DFT results

Sc2InAl3N6 (space group Amm2) by GGA-PBE → a-axis length 4.392 Å, b-axis lattice constant 4.397 Å, lattice parameter c 12.92 Å, D_calc 4.923 g cm⁻³, avg. NN distance rNN 2.063 Å, shortest Al–neighbor distance in the first coordination shell 1.993 Å
MgZn2O3 (space group Imm2), at 5 GPa by r²SCAN → a-axis length 3.202 Å, b-axis lattice constant 9.567 Å, lattice parameter c 4.487 Å, D_calc 4.907 g cm⁻³, avg. NN distance rNN 1.944 Å, shortest O–neighbor distance in the first coordination shell 1.935 Å
ordered Ge0.2Si0.8C (space group R3m), (0001)-plane biaxial strain: +1.5% by GGA-PBE → a-axis length 3.172 Å, lattice parameter c 38.30 Å, D_calc 3.658 g cm⁻³, avg. NN distance rNN 1.911 Å, shortest Ge–neighbor distance in the first coordination shell 1.960 Å, maximum first-shell bond length around germanium 2.006 Å
SnGeSb4Te8 (space group P2/m) by rev-vdW-DF2 → a-axis length 7.520 Å, b-axis lattice constant 4.326 Å, lattice parameter c 13.95 Å, D_calc 6.318 g cm⁻³, avg. NN distance rNN 3.032 Å, conventional unit-cell parameter β 100.3 °
NiSi3P4 (space group I-42m) by GGA-PBEsol → a-axis length 5.163 Å, lattice parameter c 10.35 Å, D_calc 3.211 g cm⁻³, avg. NN distance rNN 2.191 Å, shortest P–neighbor distance in the first coordination shell 2.142 Å, maximum first-shell bond length around phosphorus 2.279 Å; vs observed: a = 5.16, c = 10.35 Å (diffraction)
WNbS2Te2 (space group P3m1), +0.8% axial strain in the [1-100] direction by PBE+D3(BJ) → a-axis length 3.405 Å, lattice parameter c 12.85 Å, D_calc 7.710 g cm⁻³, avg. NN distance rNN 2.543 Å, shortest W–neighbor distance in the first coordination shell 2.438 Å, maximum first-shell bond length around tungsten 2.729 Å
ordered Ge0.4Si0.6 (space group R-3m) by r²SCAN → a-axis length 3.910 Å, lattice parameter c 47.89 Å, D_calc 3.607 g cm⁻³, avg. NN distance rNN 2.385 Å
orthorhombic SnPd by GGA-PBEsol → a-axis length 6.125 Å, b-axis lattice constant 3.938 Å, lattice parameter c 6.289 Å, D_calc 9.856 g cm⁻³, avg. NN distance rNN 2.659 Å, shortest Sn–neighbor distance in the first coordination shell 2.659 Å; vs observed: a = 6.13 Å (oP8, on the paper's own axes)
AlGa5N6 (space group R3) by GGA-PBEsol → a-axis length 5.490 Å, lattice parameter c 15.47 Å, D_calc 5.669 g cm⁻³, avg. NN distance rNN 1.923 Å
Sr3Ru2O5Br2 (space group I4/mmm), -3% biaxial strain in the (001) plane by GGA-PBEsol → a-axis length 3.844 Å, lattice parameter c 27.48 Å, D_calc 5.765 g cm⁻³, avg. NN distance rNN 2.313 Å, shortest Sr–neighbor distance in the first coordination shell 2.563 Å, maximum first-shell bond length around strontium 2.965 Å
Ti6InSb (space group P-6m2), at 7.5 GPa by r²SCAN → a-axis length 5.771 Å, lattice parameter c 4.678 Å, D_calc 6.447 g cm⁻³, avg. NN distance rNN 2.857 Å, mean distance between the indium site and the 12 closest atoms 2.886 Å
Sn2ZnGeO4 (space group Cm), under 4 GPa pressure by rev-vdW-DF2 → a-axis length 4.847 Å, b-axis lattice constant 4.457 Å, lattice parameter c 10.67 Å, D_calc 6.444 g cm⁻³, avg. NN distance rNN 2.020 Å, shortest Sn–neighbor distance in the first coordination shell 2.091 Å
Al4Cu3Ti7 (space group P4mm), (001)-plane biaxial strain: -3% by GGA-PBE → a-axis length 2.732 Å, lattice parameter c 28.14 Å, D_calc 5.010 g cm⁻³, avg. NN distance rNN 2.726 Å, shortest Al–neighbor distance in the first coordination shell 2.732 Å, maximum first-shell bond length around aluminum 2.854 Å
ordered Mg0.25Zn0.75O (space group Amm2), -2% axial strain in the [010] direction by GGA-PBE → a-axis length 3.322 Å, b-axis lattice constant 7.770 Å, lattice parameter c 7.930 Å, D_calc 4.616 g cm⁻³, avg. NN distance rNN 1.967 Å, shortest Zn–neighbor distance in the first coordination shell 1.968 Å
Sn4C3Ge (space group P3m1) by rev-vdW-DF2 → a-axis length 3.719 Å, lattice parameter c 12.71 Å, D_calc 6.364 g cm⁻³, avg. NN distance rNN 2.259 Å, shortest Ge–neighbor distance in the first coordination shell 2.543 Å, maximum first-shell bond length around germanium 2.672 Å
Ge11Si (space group Cm), (010)-plane biaxial strain: +1% by GGA-PBEsol → a-axis length 17.56 Å, b-axis lattice constant 3.996 Å, lattice parameter c 8.105 Å, D_calc 4.962 g cm⁻³, avg. NN distance rNN 2.455 Å, shortest Si–neighbor distance in the first coordination shell 2.432 Å
CdHg4S5 (space group I-4m2), +4.5% uniaxial strain along [110] by GGA-PBE → a-axis length 4.297 Å, lattice parameter c 29.31 Å, D_calc 6.610 g cm⁻³, avg. NN distance rNN 2.598 Å, shortest S–neighbor distance in the first coordination shell 2.582 Å, maximum first-shell bond length around sulfur 2.606 Å
Nb2WRuO8 (space group Cmm2), +2% biaxial strain in the (001) plane by GGA-PBE → a-axis length 7.041 Å, b-axis lattice constant 7.095 Å, lattice parameter c 5.666 Å, D_calc 7.025 g cm⁻³, avg. NN distance rNN 2.018 Å, shortest Ru–neighbor distance in the first coordination shell 2.032 Å
L11 NiCu (space group R-3m) by LDA → a-axis length 2.441 Å, lattice parameter c 12.05 Å, D_calc 9.794 g cm⁻³, avg. NN distance rNN 2.441 Å
HgZnSeTe (space group R3m) by GGA-PBE → a-axis length 4.377 Å, lattice parameter c 21.74 Å, D_calc 6.525 g cm⁻³, avg. NN distance rNN 2.645 Å
CoNiAl2 (space group Cmcm) by GGA-PBE → a-axis length 5.692 Å, b-axis lattice constant 8.178 Å, lattice parameter c 4.087 Å, D_calc 5.991 g cm⁻³, avg. NN distance rNN 2.468 Å, shortest Al–neighbor distance in the first coordination shell 2.466 Å
WNbS4 (space group Cm), (100)-plane biaxial strain: +2.4% by PBE+D3(BJ) → a-axis length 11.84 Å, b-axis lattice constant 3.308 Å, lattice parameter c 5.744 Å, D_calc 6.064 g cm⁻³, avg. NN distance rNN 2.431 Å, shortest S–neighbor distance in the first coordination shell 2.418 Å
L11 CuPt (space group R-3m), (0001)-plane biaxial strain: -1% by r²SCAN → a-axis length 2.697 Å, lattice parameter c 12.86 Å, D_calc 15.91 g cm⁻³, avg. NN distance rNN 2.649 Å, shortest Cu–neighbor distance in the first coordination shell 2.649 Å, maximum first-shell bond length around copper 2.697 Å; vs observed: unstrained CuPt (hongshiite, R-3m): density 15.63 g/cm³; unstrained CuPt (L1_1 (rhombohedral, ordered), R-3m): a = 2.7, c = 12.9 Å
AlGa3N2P2 (space group Cm) by r²SCAN → a-axis length 12.97 Å, b-axis lattice constant 3.504 Å, lattice parameter c 6.070 Å, D_calc 4.429 g cm⁻³, avg. NN distance rNN 2.062 Å, conventional unit-cell parameter β 117.6 °